Calculated properties

NTa, (11-20) film, thickness of about 7 Å, with substitution of the outermost Ta by V by LDA (remark: doubtful) → DOS near E_F (about ±0.2 eV) 0.761 states/eV per atom, largest local spin magnetic moment μ_spin 0.006 Bohr magnetons, degree of spin polarisation around E_F 7.50 %
AlFe3, (110) film, thickness of about 8 Å, with substitution of the outermost Fe by Ru by PBEsol → DOS near E_F (about ±0.2 eV) 1.071 states/eV per atom, degree of spin polarisation around E_F -11.57 %, largest local spin magnetic moment μ_spin 2.322 Bohr magnetons
Co2FeNi2 in C2/m, No. 12, (100) surface, 3.5 Å slab by PBE → DOS near E_F (about ±0.2 eV) 1.338 states/eV per atom, degree of spin polarisation around E_F -75.43 %, largest local spin magnetic moment μ_spin 2.813 Bohr magnetons
TaHgS2 in R-3m, (11-20) surface, 6.6 Å film by PBEsol → DOS near E_F (about ±0.2 eV) 0.412 states/eV per atom
O'3-NaNiO2 by optB88-vdW → DOS near E_F (about ±0.2 eV) 0.173 states/eV per atom, Fermi velocity averaged over the Fermi surface 1.333 10⁵ m/s, largest local spin magnetic moment μ_spin 0.723 Bohr magnetons; vs measured: ordered moment = 1 μB (monoclinic Jahn-Teller distorted layered structure, powder, for Ni, neutron diffraction)
NW, (11-20) film, thickness of about 7 Å, with substitution of the outermost W by Mo by PBE → DOS near E_F (about ±0.2 eV) 0.543 states/eV per atom
NTi in P6_3/mmc, No. 194 by PBEsol → DOS near E_F (about ±0.2 eV) 0.367 states/eV per atom, Fermi velocity averaged over the Fermi surface 4.831 10⁵ m/s
InSc2 in P6_3/mmc, No. 194, (11-20) surface, 5.1 Å slab by PBEsol → DOS near E_F (about ±0.2 eV) 1.928 states/eV per atom
C11b Si2W, (101) surface, 11.9 Å slab by PBE → DOS near E_F (about ±0.2 eV) 0.418 states/eV per atom
alpha′-Ag3In in Pm-3m, No. 221 by LDA → DOS near E_F (about ±0.2 eV) 0.281 states/eV per atom, Fermi velocity averaged over the Fermi surface 12.77 10⁵ m/s
Ge2LaPd2 in I4/mmm, No. 139, (100) surface, 8.7 Å slab by PBE → DOS near E_F (about ±0.2 eV) 0.630 states/eV per atom
CeHfN2, (110) film, slab thickness ca. 7 Å, Miller indices {100} in the underlying cubic lattice, Lu substitution at the outermost Ce positions by PBEsol → DOS near E_F (about ±0.2 eV) 0.360 states/eV per atom
HfN2Ti in P-6m2, No. 187 by LDA → DOS near E_F (about ±0.2 eV) 0.262 states/eV per atom, Hill shear modulus 169.0 GPa, Young's modulus (Voigt–Reuss–Hill average) 427.1 GPa, elastic tensor component C11 573.4 GPa, elastic tensor component C12 168.7 GPa, elastic tensor component C13 148.1 GPa
Al2CHf4N in P-3m1, No. 164 by PBEsol → DOS near E_F (about ±0.2 eV) 0.350 states/eV per atom
AuCu2Sn in Ama2 by PBE → DOS near E_F (about ±0.2 eV) 0.283 states/eV per atom
Ag, (001) film, thickness of about 12 Å, with substitution of the outermost Ag by Au by PBE → DOS near E_F (about ±0.2 eV) 0.255 states/eV per atom
NiRuSi4 in R-3m, No. 166, (11-20) surface, 7.7 Å slab by PBEsol (remark: doubtful) → DOS near E_F (about ±0.2 eV) 0.402 states/eV per atom
bcc Ta, (110) surface, 11.6 Å slab by r2SCAN+rVV10 → DOS near E_F (about ±0.2 eV) 1.252 states/eV per atom
TiCu2Al in P4mm, (110) surface, 4.1 Å film by PBE → DOS near E_F (about ±0.2 eV) 0.854 states/eV per atom
MnNaP in P4/nmm, No. 129, (100) surface, 3.8 Å slab by PBE → DOS near E_F (about ±0.2 eV) 0.640 states/eV per atom, degree of spin polarisation around E_F -64.81 %, largest local spin magnetic moment μ_spin 2.608 Bohr magnetons
CSi3 in P3m1, No. 156, (11-20) surface, 8.5 Å slab by r²SCAN → DOS near E_F (about ±0.2 eV) 0.124 states/eV per atom
antifluorite Ir2P, (111) surface, 6.5 Å slab by rev-vdW-DF2 → DOS near E_F (about ±0.2 eV) 0.525 states/eV per atom
SiZr2 in I4/mcm, No. 140, (100) surface, 13.1 Å slab by LDA → DOS near E_F (about ±0.2 eV) 0.730 states/eV per atom
CHf2N in Pmmn, No. 59 by PBE → DOS near E_F (about ±0.2 eV) 0.181 states/eV per atom
CSn in P3m1, No. 156, (11-20) surface, 7.2 Å slab by LDA (remark: doubtful) → DOS near E_F (about ±0.2 eV) 0.134 states/eV per atom
HfTi2N3 in Immm by PBE → DOS near E_F (about ±0.2 eV) 0.400 states/eV per atom
CNb2S MAX phase, (11-20) surface, 8.2 Å slab by PBE → DOS near E_F (about ±0.2 eV) 0.523 states/eV per atom
SnBi in I-4m2 by LDA → DOS near E_F (about ±0.2 eV) 0.499 states/eV per atom, Fermi velocity averaged over the Fermi surface 11.31 10⁵ m/s
GeNi2Si in Pmc2_1, No. 26, (010) surface, 16.9 Å slab by BLYP → DOS near E_F (about ±0.2 eV) 0.418 states/eV per atom
C2TiV in P4/mmm, No. 123 by PBE → DOS near E_F (about ±0.2 eV) 0.415 states/eV per atom, Fermi velocity averaged over the Fermi surface 4.437 10⁵ m/s
Ge2SiC in P3m1 by r²SCAN → DOS near E_F (about ±0.2 eV) 0.141 states/eV per atom
TiNbGe2 in Cmmm, (010) surface, 7.0 Å film by PW91 → DOS near E_F (about ±0.2 eV) 0.772 states/eV per atom